Simulation summary

AlGaO3 in R32 was studied in GW (G0W0 from PBEsol), where its calculated energy gap equals 6.35 eV. In the lab, AlGaO3 (alloy, R-3c) shows a band gap of 6.45 eV (film, XPS energy-loss onset). Ni$_{3}$Pd$_{3}$GeSi$_{2}$ in P-6, #174 ((0001) plane strained biaxially by +0.8%) was studied in DFT (r2SCAN), where its calculated energy gap equals 0.00 eV. Au4Ge3Si3 in P-6m2 (on the lattice of Pt4Ge3Si3) was studied in DFT-PBE, where its calculated energy gap equals 0.00 eV. Pb$_{2}$CuCdO$_{4}$ in I4mm, #107 was studied in r2SCAN+rVV10, where its calculated energy gap equals 0.00 eV.